Computed values

Task: estimate the DFT-r2SCAN result for AlLa2Si2 (Immm, #71).
Answer: density 5.080 g/cm³, mean distance to the nearest neighbour 2.782 Å, lattice constant a 4.259 Å, lattice constant b 5.810 Å, lattice constant c 9.535 Å and mean distance from the La site to its 15 nearest neighbours 3.461 Å

Task: estimate the DFT-PBEsol result for ordered In0.6Al0.4As (R-3m, #166).
Answer: density of states within about 0.2 eV of the Fermi level 0.520 states/eV per atom

Task: estimate the DFT-PBEsol result for ZrTiGe2O8 (I-4) (+1.2% biaxial strain in the (001) plane).
Answer: volume 10 Å³ per atom

Task: estimate the DFT-HSE06 result for SnCdCu2S2Se2 (P1, #1) (P1 ordered phase, 67% dissimilar pairs) (remark: doubtful: it includes the strain energy of another functional's geometry).
Answer: energy relative to the C2 order 9.142 meV/atom

Q: What does DFT-PBEsol give for Ni15CoFe4 (P4/mmm, #123) (-3% uniaxial strain parallel to [110])?
A: The largest spin moment on one atom is 2.845 μB and the uniaxial stress, positive in tension is -10.77 GPa.

Task: estimate the DFT-PBEsol result for Co3AlNi4 (P2/m) (on the lattice of Co3CuNi4).
Answer: magnetic moment 0.7 μB per atom

Task: estimate the DFT-PBEsol result for RbSc5Te4Se4 (Cm) (+3.6% biaxial strain in the (001) plane).
Answer: theoretical smallest direct gap 0.758 eV

Task: estimate the MACE-MPA-0 (machine-learned potential) result for Ni3Ti2 (Cmcm, #63).
Answer: shear modulus (Hill average) 45.71 GPa, Young's modulus (Hill average) 122.5 GPa, Poisson's ratio (Hill average) 0.340, longitudinal speed of sound in a polycrystal 5.193 km/s, transverse speed of sound in a polycrystal 2.556 km/s and elastic Debye temperature 364.3 K

Task: estimate the DFT-r2SCAN result for ordered PtGe0.5Sn0.5 (Pmmn, #59).
Answer: density of states within about 0.4 eV of the Fermi level 0.373 states/eV per atom

Task: estimate the DFT-HSE06 result for URhSn (P-62m).
Answer: theoretical band gap 0.0 eV

Task: estimate the SevenNet-l3i5 (machine-learned potential) result for Ni2In-type CaH2 (P63/mmc) (started as Cmcm).
Answer: energy relative to the P63/mmc structure 0.00 meV/atom

Task: estimate the r²SCAN+D3(BJ) result for ZrSe3 (Cmcm) (at 1 GPa).
Answer: volume 24 Å³ per atom
As measured, ZrSe3 (P21/m) at ambient pressure has a volume of 23.89 Å³/atom (diffraction).